Computed values

BaInP (space group Pnma)
functional: r²SCAN
calculated bandgap: 0.00 eV

Ag2MoBr6 (space group P-31c)
functional: HSE06
calculated bandgap: 0.27 eV

Zr7GeO16 (space group P1)
functional: HSE06
calculated bandgap: 5.34 eV

Ca2CrNbO6 (space group P21/c)
functional: PBEsol
calculated bandgap: 0.86 eV

KCuZrSe3 (space group Cmcm)
functional: HSE06
calculated bandgap: 1.01 eV
lab value: band gap 0.9 eV (powder, diffuse reflectance)

Y7Mg3Ge8 (space group P21)
functional: r²SCAN
calculated bandgap: 0.00 eV

Sc15In16AsO48 (space group R3)
functional: r2SCANh
calculated bandgap: 3.22 eV

CsBaNbSe4 (space group P21/m)
functional: HSE06
calculated bandgap: 2.53 eV

Rb2MgSnTe4 (space group I-42m)
functional: an optimally tuned hybrid with spin-orbit coupling
calculated bandgap: 2.04 eV

RbPO3 (space group P21/c)
functional: HSE06
calculated bandgap: 7.14 eV

Mg2ZnSe2S (space group Cmc21)
functional: DD-r2SCANH with spin-orbit coupling
calculated bandgap: 4.36 eV

AuPN2 (space group I-42d)
functional: HSE06
calculated bandgap: 1.74 eV